First-principles data

zinc-blende BeS, ε_biax = +1% in the (001) plane by vdW-DF3-opt2 → calculated lowest direct band-gap energy E_dir 5.559 eV
HfSn3O8 (space group C222) by WC (remark: doubtful) → directionally averaged hole effective mass (harmonic mean) 3.470 mₑ
NiAs-type AlAs, +2% biaxial strain parallel to (0001), zero out-of-plane strain by GGA-PBEsol → calculated electronic band gap 0.00 eV [observed: unstrained AlAs (F-43m): band gap = 2.15 eV (300 K)]
orthorhombic HfSrBaS₄ (space group Cmmm, no. 65), ε_biax = +0.5% in the (001) plane by r2SCAN+SOC → energy relative to the unstrained structure 0.457 meV per atom, average in-plane stress (tensile positive) 0.544 GPa
B19 PtV (space group Pmma, no. 51), P = 5 GPa by MEAM (force field) → mean atomic volume 13.8 Å³/atom [observed: PtV (P4/mmm) at ambient pressure: volume = 14.08 Å³/atom (diffraction)]
normal spinel Mg2TiO4 (space group Fd-3m) by LDA → calculated lowest direct band-gap energy E_dir 4.593 eV
monoclinic Pt₃CuAu₂La₂ (space group Cm, no. 8), ε_biax = +2.4% in the (001) plane by GGA-PBEsol → mean atomic volume 20.1 Å³/atom
monoclinic Hf₂MgN (space group C2/m, no. 12) by r2SCAN+rVV10 → DOS near E_F (about ±0.2 eV) 0.505 states/eV per atom, ⟨v_F⟩ 3.973 10⁵ m/s
orthorhombic ZrWTe₄ (space group Cmm2, no. 35) by OFR2 (remark: doubtful: it includes the strain energy of another functional's geometry) → E_form -0.41 eV per atom
monoclinic ZrMgAg₂SeS₃ (space group Pm, no. 6) by r²SCAN → mean atomic volume 21.9 Å³/atom
monoclinic C₆H₆N₂O₅ (space group P2₁/c, no. 14), P = 4 GPa by rVV10 → calculated electronic band gap 2.44 eV
monoclinic Sr₂SiCN₄ (space group C2/m, no. 12), -2.4% biaxial strain parallel to (001), zero out-of-plane strain by GGA-PBEsol → lowest q = 0 optical phonon frequency ν_opt (minus sign if imaginary) 95.40 cm⁻¹, average high-frequency dielectric constant 4.139, direction-averaged n(0) 2.034
orthorhombic Os₂BC₃ (space group Fmm2, no. 42) by r²SCAN → calculated electronic band gap 0.00 eV
theta-CuAl₂ (space group I4/mcm, no. 140), ε_biax = -1.2% in the (100) plane by r2SCAN+D3(BJ) → DOS near E_F (about ±0.2 eV) 0.303 states/eV per atom, energy relative to the unstrained structure 3.033 meV per atom, average in-plane stress (tensile positive) -3.007 GPa
rhombohedral Ru₂MnMg (space group R3̄m, no. 166) by r²SCAN → C33 322.8 GPa, C44 60.26 GPa, frequency of the highest optical mode at Γ in the computed cell 355.3 cm⁻¹, maximum atom-resolved spin moment 3.168 μB, Voigt-Reuss-Hill Poisson ratio ν_VRH 0.314, aggregate compressional wave velocity V_P 5.547 km/s
tetragonal AlCu₃Pt₄ (space group I4/mmm, no. 139) by r²SCAN → C33 224.3 GPa, C44 103.0 GPa, Voigt-Reuss-Hill Poisson ratio ν_VRH 0.362, aggregate compressional wave velocity V_P 4.450 km/s, shear sound speed (polycrystalline) 2.070 km/s, θ_D from the mean sound velocity 290.6 K
tetragonal Al₅FeCr₄ (space group P4/mmm, no. 123) by r²SCAN → net spin moment 1.33 μ_B/atom
rhombohedral RuNbSr₈O₁₂ (space group R3̄, no. 148) by MACE-MPA-0 (machine-learned potential) → C44 43.69 GPa, Voigt-Reuss-Hill Poisson ratio ν_VRH 0.293, aggregate compressional wave velocity V_P 5.368 km/s, shear sound speed (polycrystalline) 2.904 km/s, θ_D from the mean sound velocity 386.3 K
orthorhombic CS₂ (space group Pbcn, no. 60) by r2SCAN+D3(BJ) → mean atomic volume 26.4 Å³/atom
trigonal Al₆Ag₂CoRu (space group P3m1, no. 156), ε_biax = -1.2% in the (101̄0) plane by HSE → calculated electronic band gap 0.00 eV
PtAu2AgIn2 (space group R3m), at 1.5 GPa by GGA-PBEsol → DOS near E_F (about ±0.2 eV) 0.389 states/eV per atom
tetragonal Si₁₃C (space group I4̄m2, no. 119), keeping the Ge₁₃C lattice by r²SCAN → average nearest-neighbor distance 2.383 Å, mean distance d_avg of the 4 nearest atoms from the Si site 2.410 Å
tetragonal Zn₂Ni₉Fe (space group P4/mmm, no. 123) by GGA-PBEsol → E_form -0.12 eV per atom
cubic Cu₂LuMg (space group Fm3̄m, no. 225) by GGA-PBEsol → mean atomic volume 16.8 Å³/atom